formula & space group & system & observed & theory & remark & result \\
\hline
ordered In$_{0.5}$Ga$_{0.5}$Se$_{0.25}$Te$_{0.75}$ & R3m & - & - & r2SCAN & - & a 4.230 Å; lattice parameter c 41.56 Å; mass density 6.426 g/cc; mean nearest-neighbor separation 2.936 Å; minimum first-shell coordination distance d$_{min}$ of In 2.833 Å; longest center-to-vertex distance in the In coordination polyhedron 3.112 Å \\
yttrium tantalate (YTaO$_{4}$) & P2$_{1}$ & - & - & PBEsol & - & total (electronic + ionic) dielectric constant 23.3 \\
ordered LiBa$_{0.5}$Sr$_{0.25}$Ca$_{0.25}$P & C2/m & +1.5% strain applied along the [100] axis & - & N12-SX & - & computed lowest direct bandgap 1.638 eV \\
C14H12Br4 & P-1 & at 1 GPa & - & r²SCAN+D3(BJ)-ATM & - & hole eff. mass (directional harmonic avg.) 1.466 m₀ \\
Sr3ZrTi2O9 & P-3m1 & on the lattice of Ba3ZrTi2O9 & - & AM05 & - & conduction-band effective mass 0.59 m₀ \\
Li$_{3}$TaSSe$_{3}$ & R3m & - & - & r²SCAN0 & - & computed bandgap 4.59 eV \\
SrLa$_{2}$SnO$_{6}$ & R3 & - & - & GW (G₀W₀@r²SCAN) & - & computed lowest direct bandgap 5.724 eV \\
MgTiP2O8 & No. 12 & - & - & Hartree-Fock & - & computed bandgap 13.14 eV \\
WOBr$_{2}$I$_{2}$ & P$\bar{1}$ & ordered, space group P$\bar{1}$, 57% unlike pairs & - & rev-vdW-DF2 & - & configurational energy (C2/m ordering taken as zero) 5.615 meV atom⁻¹ \\
SnGeSe2 & Pmn21 & +1% uniaxial strain along [100], other dimensions held & - & HSE06 & - & computed bandgap 1.11 eV \\
SbSe & Imm2 & -3% biaxial strain in the (010) plane & - & TM & - & computed bandgap 0.00 eV \\
Au4Ga & I-42m & - & - & v2-sregTM & - & mean density of states in a window of roughly ±0.2 eV centred on E$_{F}$ 0.375 states/eV per atom \\
yttrium orthoaluminate (YAlO$_{3}$) & Pnma & biaxially strained by +1% in the (001) plane & YAlO3 (Pnma): a = 5.329, b = 7.37, c = 5.178 Å (single crystal, single-crystal X-ray diffraction, on the paper's own axes); unstrained YAlO3 (perovskite, Pnma): density 5.37 g/cm³ (single crystal) & HSE06 & - & a 5.382 Å; b-axis length 7.433 Å; lattice parameter c 5.130 Å; mass density 5.305 g/cc; mean nearest-neighbor separation 1.976 Å; minimum first-shell coordination distance d$_{min}$ of Al 1.907 Å \\
CBrN & I4mm & - & CBrN (Pmmn): formation enthalpy 33.58 kcal/mol (298 K) & r²SCAN+D4 & doubtful: it includes the strain energy of another functional's geometry & formation enthalpy 0.41 eV/atom \\
TaZr$_{3}$Co$_{4}$ & Pmmm & - & - & LDA & doubtful: it includes the strain energy of another functional's geometry & formation enthalpy -0.29 eV/atom \\
zirconium diselenide (ZrSe$_{2}$) & Pca2$_{1}$ & - & ZrSe2 (hexagonal, P-3m1): density 5.48 g/cm³ & PBEsol & - & mass density 6.134 g/cc; mean nearest-neighbor separation 2.634 Å; a 6.674 Å; b-axis length 6.335 Å; lattice parameter c 6.381 Å; average Se-site bond length (first coordination sphere) 2.736 Å \\
ordered Mg$_{0.25}$Hg$_{0.75}$S & R3m & - & - & r²SCAN0 & - & computed bandgap 1.76 eV \\
Fe4STe3 & P4mm & - & - & LDA & - & net spin moment 0.57 μB per atom \\
NbMo2CrN4 & P3m1 & P3m1 order with 4% unlike pairs & - & SevenNet-0 (machine-learned potential) & - & energy difference ΔE with respect to the P3m1 arrangement having 9% dissimilar-atom pairs -2.995 meV atom⁻¹ \\
Zr$_{27}$O$_{49}$ & P3m1 & biaxially strained by +1.6% in the (11$\bar{2}$0) plane & - & PBEsol & - & energy relative to the unstrained structure 6.060 meV atom⁻¹; mean in-plane stress σ$_{∥}$ (positive = tensile) 5.181 GPa \\
ordered Ta$_{0.5}$Nb$_{0.5}$Pt$_{2}$ & P$\bar{3}$m1 & - & - & HISS & - & computed bandgap 0.00 eV \\
In5P4Sb & I-4m2 & -1.5% uniaxial strain along [001] & - & r2SCAN & - & average volume per atom 27.3 Å^3/atom \\
TiPt$_{6}$Sn & P4/mmm & - & - & HSE06 & - & compression modulus 240 GPa \\
SrCoNi$_{3}$O$_{8}$ & R$\bar{3}$m & - & - & WC & - & net spin moment 0.07 μB per atom \\